Simulation summary

Within LDA, the (001) surface of Ba₂InO₄ (space group I4/mmm, no. 139) (13.1 Å thick) is found to have a WF of 4.09 eV.

The (0001) surface of Ti₃Nb₂Al₂ (space group R3̄m, no. 166) (13.3 Å thick) was studied in AM05, where its computed band gap equals 0.00 eV.

Neutral interstitial xenon (Xeᵢ) in Cs₂GeSe₄ (space group P1̄, no. 2) (supercell size: 28 atoms) was studied in r²SCAN, where its largest displacement of a host atom equals 0.437 angstrom.

Within PET-OMAD-S (machine-learned potential), Cu₂ZnSnSeTe₃ (space group Cm, no. 8) (remark: without LO-TO splitting) is found to have a top zone-centre optical mode of 203 cm⁻¹.

Within HSE03, TiTa (space group P4/mmm, no. 123) is found to have a computed band gap of 0.00 eV.

Within HSE, sulfur substituting for boron (SB) in AlB2-type magnesium diboride (1 in every 48 substituted) is found to have an average DOS within approximately ±0.4 eV of the Fermi level of 0.162 states/eV per atom.

Within HSE, a neutral Zn vacancy (next to 4 Se) in Cd2Zn2SSe3 (space group Amm2) (32-atom cell) is found to have a computed largest gap near EF of 1.431 eV, a computed energy gap between occupied and unoccupied states of 0.000 eV and a maximum site-projected spin moment of 0.296 μB.

Au substituting for Pd in potarite (PdHg) (space group P4/mmm) (10% Au) was studied in WC, where its average DOS within approximately ±0.4 eV of the Fermi level equals 0.315 states/eV per atom.

Within r²SCAN, cobalt substituting for iron (CoFe) in Fe₂MnSnN (space group P4/mmm, no. 123) (1 in every 12 substituted) is found to have an average DOS within approximately ±0.4 eV of the Fermi level of 0.668 states/eV per atom, a spin polarization ratio near the Fermi energy of -50.61 %, a net spin magnetisation per cell of 46.62 μB and a maximum site-projected spin moment of 3.195 μB.

Within N12, La6GeP2Te3 (space group P-1) is found to have an average DOS within approximately ±0.4 eV of the Fermi level of 0.556 states/eV per atom.

The (11-20) surface of Co3Ag3Cu (space group R3m) (5.3 Å film) was studied in GGA-PBEsol, where its magnetic moment per atom equals 0.75 μ_B/atom.

Within HSE, the (010) surface of Y₂PtSi (space group Amm2, no. 38) (4.0 Å thick) is found to have a computed Eg (direct) of 0.372 eV.

The (001) surface of potassium hexabromoosmate(IV) (space group C2/m, no. 12) (11.9 Å thick) was studied in vdW-DF-C09, where its WF equals 4.94 eV.

A neutral indium antisite on the arsenic site (InAs) in In₂GaAsSb₂ (space group P4̄m2, no. 115) (24-site supercell, all Δμ = 0 relative to the elemental phases) was studied in HSE (remark: doubtful: it includes the strain energy of another functional's geometry), where its energy of formation equals 2.17 eV.

TiFeSi (space group Pnma) was studied in vdW-DF3-opt2, where its V/N equals 12.9 Å³ per atom. Experiment gives TiFeSi (Ima2) a volume of 13.23 Å³/atom (diffraction).

The (100) surface of VW₈ (space group I4/mmm, no. 139) (18.8 Å thick) was studied in r²SCAN, where its surface energy σ equals 4.31 J/m2.

Within GGA-PBEsol, Sr₅Al₆ (space group P6̄m2, no. 187) is found to have an average DOS within approximately ±0.4 eV of the Fermi level of 0.602 states/eV per atom.

Within r2SCAN+rVV10+SOC, LaRhGa (space group P4/nmm) is found to have an average DOS within approximately ±0.4 eV of the Fermi level of 0.666 states/eV per atom.

Within GGA-PBEsol, a neutral tellurium vacancy (VTe) (5-fold site) in Hf₂InTe₄ (space group P2/m, no. 10) (28-site supercell, all Δμ = 0 relative to the elemental phases) is found to have an energy of formation of 2.01 eV.

Within r²SCAN, Nb substituting for V in VMoPtNi (space group Pmmm) (1 in 8) is found to have an average DOS within approximately ±0.4 eV of the Fermi level of 0.822 states/eV per atom.

A neutral molybdenum vacancy (VMo) in ZrTaMo₂S₈ (space group P6̄m2, no. 187) (36-site supercell, all Δμ = 0 relative to the elemental phases) was studied in rev-vdW-DF2, where its energy of formation equals 5.75 eV.

Within HSE, chlorine substituting for sulfur (ClS) (next to 5 Pb and 1 Sn) in Pb₄SnS₅ (space group C2/m, no. 12) (1 in every 15 substituted) is found to have a computed largest gap near EF of 0.619 eV and a computed energy gap between occupied and unoccupied states of 0.000 eV. As measured, undoped Pb0.8Sn0.2S (alloy, Pnma) has a band gap of 1.22 eV (295 K, diffuse reflectance).

Ba₂NbSnO₆ (space group Fm3̄m, no. 225) was studied in HSE (remark: doubtful: it includes the strain energy of another functional's geometry), where its ΔHf equals -2.56 eV per atom.

Aluminum substituting for magnesium (AlMg) in MgNiP (space group P4/nmm, no. 129) (1 in every 16 substituted) was studied in HSE, where its average DOS within approximately ±0.4 eV of the Fermi level equals 0.330 states/eV per atom.